First-principles data

Crystal	Symmetry	Functional	Volume [Å³ per atom]	measured
tetragonal FeCuSb	P4/nmm	DFT-r2SCAN	15.9	-
orthorhombic Mn5Co6Ge	Immm	DFT-r2SCAN	11.5	-
orthorhombic Zr4CN	Imma	DFT-PBEsol	16.4	-
tetragonal MgZr2Cu	P4/mmm	DFT-r2SCAN	20.0	-
tetragonal pentaniobium trisilicide (Nb5Si3)	I4/mcm	DFT-r2SCAN	16.1	volume = 15.91 Å³/atom (diffraction)
rock-salt germanium(II) telluride	-	DFT-r2SCAN	26.7	volume = 26.81 Å³/atom (diffraction)
rhombohedral CdGa4Bi4S	R3m	DFT-r2SCAN	30.7	-
CaCo2P2	I4/mmm	DFT-r2SCAN	14.1	-
CaYCu3	Cmcm	DFT-r2SCAN	20.5	-
In4Sb3P	I-42m	r2SCAN+rVV10	32.1	-
triclinic AuIn3O6	P-1	DFT-r2SCAN	12.4	-
scheelite-type silver(I) perrhenate	-	DFT-r2SCAN	13.9	volume = 14.18 Å³/atom (297 K, diffraction)